With r²SCAN, we obtain for FeNi4GaTe2 (space group R3m, rhombohedral) a formation energy of -0.21 eV per atom.

With r²SCAN, we obtain for YScTiO5 (space group Pbam) a net magnetic moment of 0.00 μB per atom.

Calculations on NiMnO3 (space group Pnna, orthorhombic) with r2SCAN+U yield a formation energy of -1.54 eV per atom.

With r²SCAN, we obtain for YAg3PdO4 (space group P1, triclinic) a volume of 15.0 Å³ per atom.

Calculations on TiMnAuP (space group P4/nmm, tetragonal) with r2SCAN+rVV10 yield a density of 9.75 g/cm³, an energy above competing phases of 139 meV/atom, a cohesive energy of 4.65 eV/atom and a states at Fermi level of 0.49 per eV per atom.

Measurements on Be2B (Fm-3m) find a volume of 8.49 Å³/atom (diffraction). Calculations on Be2B (space group I4/mcm, tetragonal) with r²SCAN yield a volume of 7.2 Å³ per atom.

Calculations on Y5RuRh4H30 (space group C2/m, monoclinic) (double counting: fixed, bands: pbesol, kelvin: 600) with PBEsol+DMFT at 600 K with a fixed double counting, paramagnetic yield a paramagnet's gap by DMFT of 0.0 eV, a paramagnet's largest lasting local moment along one axis by DMFT of 0.80 μB and a largest instantaneous local moment along one axis by DMFT of 1.49 μB.

When LaAlO3 (R-3c) is measured, the band gap is 5.6 eV (single crystal, optical measurement). With r²SCAN, we obtain for LaAlO3 (space group C2/m, monoclinic) a calculated least direct gap of 4.30 eV.